First-principles data

beryllium gallium oxide (BeGa<sub>2</sub>O<sub>4</sub>) (space group I-42d)
functional: r2SCAN, at 300 K with vibrations
volume at 300 K with vibrations by r2SCAN: 10.13 Å³ per atom

scandium indium phosphide (Sc<sub>2</sub>InP) (space group P6<sub>3</sub>/mmc), (10-12) slab
functional: r2SCAN meta-GGA
work function: 3.16 eV

lithium niobium tungsten oxide (Li<sub>5</sub>Nb<sub>5</sub>WO<sub>18</sub>) (space group P1)
functional: HSE06 hybrid DFT
theoretical band gap with spin-orbit coupling: 5.38 eV
density: 4.68 g/cm³
energy above competing phases: 44 meV/atom

AlGe<sub>2</sub>AsO<sub>8</sub> (space group Immm)
functional: r2SCAN meta-GGA
bulk modulus: 241 GPa

CaGa₃AlThN₆ (space group P1), (100) facet
functional: GGA-PBEsol
remark: may be polar
surface energy: 1.52 J/m2

SrCuZnAl<sub>3</sub> intermetallic (space group P-6m2)
functional: GGA-PBEsol
formation energy: -0.26 eV/atom

Cu3TaTe4 (space group Fmm2)
functional: HSE06 hybrid DFT
theoretical least direct gap: 1.97 eV

β-TeO2 (space group Pbca)
functional: HSE06+D3
magnetic moment: 0.00 μB/atom

strontium beryllium iodide (SrBeI<sub>4</sub>) (space group Pnma)
functional: r2SCAN meta-GGA
formation energy: -1.27 eV/atom

Ni<sub>2</sub>RuIr<sub>2</sub> intermetallic (space group C2/m)
functional: r2SCAN+rVV10, from the optical spectrum
plasma energy of the free electrons: 5.11 eV

beta-Si3N4 (space group P63/m), temperature: 300
functional: HSE06 hybrid DFT
lattice thermal conductivity in its best direction at 300 K by the Boltzmann equation in HSE06: 317.00 W/(m K)
mean lattice thermal conductivity with one isotope of each element at 300 K by the Boltzmann equation in HSE06: 204.00 W/(m K)
share of the heat-carrying phonons' scattering that is by four-phonon collisions at 300 K by the Boltzmann equation in HSE06: 1.8 %
free path beyond which half of the heat is carried at 300 K by the Boltzmann equation in HSE06: 230.7 nm
lattice thermal conductivity along a at 300 K by the Boltzmann equation in HSE06: 132.34 W/(m K)
lattice thermal conductivity along b at 300 K by the Boltzmann equation in HSE06: 132.34 W/(m K)
observed: thermal conductivity 69 W/(m K) (in the basal plane, 300 K)

molybdenum silicide (MoSi<sub>2</sub>) (space group P6<sub>2</sub>22), (10-12) slab
functional: r2SCAN meta-GGA
work function: 4.76 eV
observed: MoSi2 (I4/mmm): work function 4.73 eV

platinum silver phosphide (Pt<sub>5</sub>AgP) (space group P4/mmm)
functional: r2SCAN+rVV10
volume: 15.4 Å³/atom

ZnSeS<sub>2</sub> (space group Ama2)
functional: r2SCAN meta-GGA
volume: 23.3 Å³/atom

OsAs<sub>2</sub>P<sub>2</sub> (space group P2<sub>1</sub>/c)
functional: r2SCAN meta-GGA
density: 7.80 g/cm³
energy above competing phases: 105 meV/atom
cohesive energy: 4.39 eV/atom

KBaInMoO6 (space group F-43m)
functional: r2SCAN meta-GGA
electronic permittivity: 4.75
lowest optical vibration at Γ: 109 cm⁻¹
highest vibration at Γ, with the longitudinal shift: 831 cm⁻¹